Computed values

monoclinic La₂Ag₂Cu in C2/m / hybrid DFT (HSE06) / N(E) within ~0.2 eV of E_F: 0.572 states/eV per atom
monoclinic Y₂C₃N₆ in C2/m / hybrid DFT (HSE06) / length of lattice vector a: 14.28 angstrom / b-axis lattice constant: 3.786 angstrom / c lattice constant: 5.206 angstrom / density ρ: 3.534 g/cm³ / average nearest-neighbor distance: 1.421 angstrom / conventional unit cell angle β: 96.02 °
monoclinic GaInO₃ in P2/m / DFT (r2SCAN) / conduction-band effective mass: 0.28 m_e
rhombohedral Sr₃Al₂O₆ in R3̄c / DFT (r2SCAN) / formation energy: -3.02 eV per atom [experimental value: Sr3Al2O6 (Pa-3): formation enthalpy = -3544.7 kJ/mol (298 K)]
tetragonal UAuAs₂ in P4/nmm / HSE12s / calculated E_gap: 0.00 eV
trigonal SnPt₂S₃Se₃ in P3m1, -2.4% (0001) biaxial strain / PET-OMat-S+D3(BJ) (machine-learned potential) (remark: doubtful: it relaxed to a cell whose proportions differ from the given one's by over 8%) / strain energy: 12.92 meV/atom / average in-plane normal stress (+ tensile, − compressive): -4.334 GPa
LuZn2SbO6 in R3 / WC (remark: doubtful: it includes the strain energy of another functional's geometry) / formation energy: -2.01 eV per atom
lakargiite (CaZrO₃), under 8 GPa / GW (G0W0 from HSE06) / calculated E_gap: 6.45 eV
tetragonal HfMn₂Ni₉ in P4/mmm, uniaxial ε_[100] = +1.5%, ε_⊥ = 0 / DFT (r2SCAN) / total magnetic moment per atom: 0.94 μ_B/atom
tetragonal MgSn₅O₆ in P4mm / rev-vdW-DF2 / conduction-band effective mass: 0.40 m_e
tetragonal SrCo₃O₄ in P4/mmm / MACE-MPA-0 (machine-learned potential) / elastic constant C44: 23.99 GPa / Poisson's ratio from the Hill-averaged bulk and shear moduli: 0.271 / polycrystalline longitudinal sound velocity: 4.908 km s⁻¹ / transverse elastic wave velocity in the polycrystal: 2.749 km s⁻¹ / elastic Debye temperature θ_D: 373.9 K
hexagonal Sc₆GaSi in P6̄m2 / PET-OMAD-S (machine-learned potential) / average volume per atom: 19.6 Å^3/atom
tetragonal TiNbBi in P4/nmm / r²SCAN+SOC / N(E) within ~0.2 eV of E_F: 0.491 states/eV per atom
NaScTe2 in R-3m / RPA@r²SCAN (remark: doubtful: it includes the strain energy of another functional's geometry) / formation energy: -1.41 eV per atom
orthorhombic CaZnTi₄O₈ in Amm2 / DFT-PBEsol / calculated E_gap: 0.00 eV
triclinic C₈H₂₂N₂O₂₀ in P1̄, under 3 GPa / DSH / calculated minimum direct energy gap: 7.373 eV [experimental value: C8H22N2O20 (P-1) at ambient pressure: optical gap = 4.01 eV]